r2SCAN run on Mo3CoNi2Si3 [P3m1], lattice parameters set to Nb3CoNi2Si3 values (remark: doubtful) finished: near-Fermi-level density of states (DOS, window half-width ≈ 0.2 eV) = 0.626 states/eV per atom
DSH run on C12H4F4Cl2Se2 [P-1] finished: calculated E_g^dir = 4.023 eV
HSE06 run on LaCoNb2O7Cl [P4/mmm] finished: magnetization M = 0.25 μB per atom
HSE06 run on In3AlN3Sb [Pm] finished: near-Fermi-level density of states (DOS, window half-width ≈ 0.2 eV) = 0.120 states/eV per atom
PBEsol run on SrHfO3 [Cmcm], +2% uniaxial strain along [100] finished: directional harmonic mean hole mass ⟨1/m_h*⟩⁻¹ = 2.365 m_0, energy difference ΔE with respect to the unstrained lattice = 1.834 meV/atom, σ (uniaxial, tension positive) = 1.569 GPa
PET-OMat-S+D3(BJ) (machine-learned potential) run on C8H12N4 [P-1], [001] axis strained uniaxially by +2.4% finished: average volume per atom = 9.3 Å^3/atom [experiment: unstrained C8H12N4 (P-1): volume = 9.86 Å³/atom (183 K, diffraction)]
r2SCAN run on FeCo3Ni3 [Cm] (remark: doubtful: it includes the strain energy of another functional's geometry) finished: enthalpy of formation = -0.02 eV atom⁻¹
PBEsol run on ScNiNS [P4/mmm] finished: average volume per atom = 12.6 Å^3/atom
PET-OMat-S (machine-learned potential) run on Co2NiCuAl4 [Amm2] finished: modulus of rigidity (Hill average) = 72.64 GPa, Hill-averaged Young's modulus = 188.3 GPa, Hill-averaged Poisson ratio = 0.296, isotropic aggregate V_P = 6.481 km/s, speed of sound (shear waves, polycrystal) = 3.489 km/s, Debye temperature from elastic constants = 505.0 K
PBEsol run on Cd3ZnSe3Te [Pm] finished: directional harmonic mean hole mass ⟨1/m_h*⟩⁻¹ = 0.177 m_0
r2SCAN run on MoPd8 [I4/mmm], +1.5% biaxial strain parallel to (001), zero out-of-plane strain (remark: doubtful) finished: energy difference ΔE with respect to the unstrained lattice = 8.498 meV/atom
rev-vdW-DF2 run on AlGa5N5As [P-6m2] finished: near-Fermi-level density of states (DOS, window half-width ≈ 0.4 eV) = 0.141 states/eV per atom